Simulation summary

compound, space group, system, theory, remark, result, expt.
cubic Ba2O6SnTi, No. 225, -, HSE06, -, calculated band gap 4.6 eV, -
ZrNbSb, Pnma, "(100) surface, 11.0 Å film", r2SCAN, -, electron work function 3.0 eV, -
rhombohedral Ca4La, No. 166, "neutral Ca-site vacancy (VCa) (next to 9 Ca and 3 La), supercell size: 35 atoms", PBEsol, -, "near-Fermi-level density of states (DOS, window half-width ≈ 0.4 eV) 1.399 states/eV per atom", -
La3AuAg3, Imm2, "(100) surface, 7.4 Å film", PBEsol, -, electron work function 3.2 eV, -
monoclinic AsP, No. 12, "two-dimensional crystal, 3L", mBEEF, -, calculated band gap 0.9 eV, "bulk P0.5As0.5 (alloy, Cmce): band gap = 0.26 eV (absorption edge from polarised infrared reflection)"
hexagonal GaMgPt2, No. 194, -, HSE06, doubtful: it includes the strain energy of another functional's geometry, formation energy -0.8 eV/atom, -
K2IrCl2Br4, C2/m, "(001) surface, 11.7 Å film", HSE06, doubtful, E_vac − E_CBM 5.7 eV, -
hexagonal Ag2S6SeV3, No. 189, "(10-10)-oriented surface, 14.1 Å thick layer", LDA, -, electron work function 5.0 eV, -
tetragonal Ga2Se2Te, No. 109, "Br dopant on a Se site (BrSe), 1 out of 16", LDA, -, calculated largest spacing between adjacent energy levels near the Fermi level 1.446 eV; calculated electronic gap between occupied and empty levels 0.000 eV, -
monoclinic Ba2HO6Os, No. 8, "neutral O-site vacancy (VO) (site 1 of 5), 30-atom supercell, referenced to the pure elements", r2SCAN, not the ground state, E_form 3.5 eV, -
tetragonal AlNb3Ru4, No. 123, -, r2SCAN, -, formation energy -0.4 eV/atom, -
IrPd2Sn4, R-3m, -, PET-OMat-S (machine-learned potential), -, wavenumber of the lowest-lying optical phonon at the Brillouin zone centre (negative if imaginary) 53.06 cm-1, -